Calculated properties

DFT-PBEsol run on rock-salt caesium chloride (remark: without LO-TO splitting) finished: highest zone-center phonon frequency = 98 cm⁻¹ [observed: CsCl (Pm-3m): highest zone-centre phonon 101 cm⁻¹ (film, far-infrared transmission)]
r2SCAN+rVV10 run on GaAsP2S6 (space group R3), on the lattice of GaAsP2Se6 (remark: without LO-TO splitting) finished: highest zone-center phonon frequency = 548 cm⁻¹
PET-OMAD-S+D3(BJ) (machine-learned potential) run on ZrPCl (space group P3m1), under biaxial strain of -2.4% in the (0001) plane (remark: without LO-TO splitting) finished: highest zone-center phonon frequency = 361 cm⁻¹
PET-OMAD-S (machine-learned potential) run on AuC6 (space group P6/mmm) (remark: without LO-TO splitting) finished: highest zone-center phonon frequency = 1571 cm⁻¹
PET-OMat-S (machine-learned potential) run on ordered Sn0.5Ge0.5C7 (space group P-42m) (remark: without LO-TO splitting) finished: highest zone-center phonon frequency = 1163 cm⁻¹
DFT-PBEsol run on Pb3Se2Te (space group P-3m1) (remark: without LO-TO splitting) finished: highest zone-center phonon frequency = 142 cm⁻¹
MACE-MPA-0 (machine-learned potential) run on LaRu2Ge2 (space group I4/mmm) (remark: without LO-TO splitting) finished: highest zone-center phonon frequency = 254 cm⁻¹
GFN1-xTB (tight binding) run on InGa2P2As (space group P3m1), under an applied pressure of 2 GPa (remark: without LO-TO splitting) finished: highest zone-center phonon frequency = 353 cm⁻¹
PET-MAD-S 1.6 (machine-learned potential) run on Sc2InN3 (space group I4/mmm), (001) plane strained biaxially by -1.5%, remaining dimensions unchanged (remark: without LO-TO splitting) finished: highest zone-center phonon frequency = 584 cm⁻¹
PBE+D3(BJ) run on bismuth trisulfide (space group R-3m) (remark: without LO-TO splitting) finished: highest zone-center phonon frequency = 264 cm⁻¹
PET-OMat-S+D3(BJ) (machine-learned potential) run on hafnium orthosilicate (space group Cmmm) (remark: without LO-TO splitting) finished: highest zone-center phonon frequency = 851 cm⁻¹ [observed: HfSiO4 (I41/amd): highest zone-centre phonon 1022 cm⁻¹ (powder, Raman spectroscopy)]
Stillinger-Weber (force field) run on Hg4CdSeTe4 (space group R3m) (remark: without LO-TO splitting) finished: highest zone-center phonon frequency = 201 cm⁻¹
PET-MAD-S 1.6+D3(BJ) (machine-learned potential) run on AlScInN3 (space group Imm2) (remark: without LO-TO splitting) finished: highest zone-center phonon frequency = 640 cm⁻¹
SevenNet-0 (machine-learned potential) run on TiNbGeSi3 (space group C2) (remark: without LO-TO splitting) finished: highest zone-center phonon frequency = 308 cm⁻¹
DFT-PBE run on t-zirconium oxide, under biaxial strain of +3.6% in the (001) plane (remark: without LO-TO splitting) finished: highest zone-center phonon frequency = 593 cm⁻¹ [observed: unstrained ZrO2 (tetragonal, P42/nmc): highest zone-centre phonon 648 cm⁻¹ (powder, Raman spectroscopy)]
DFT-PBE run on Na2TaNbO6 (space group Pmm2) (remark: without LO-TO splitting) finished: highest zone-center phonon frequency = 852 cm⁻¹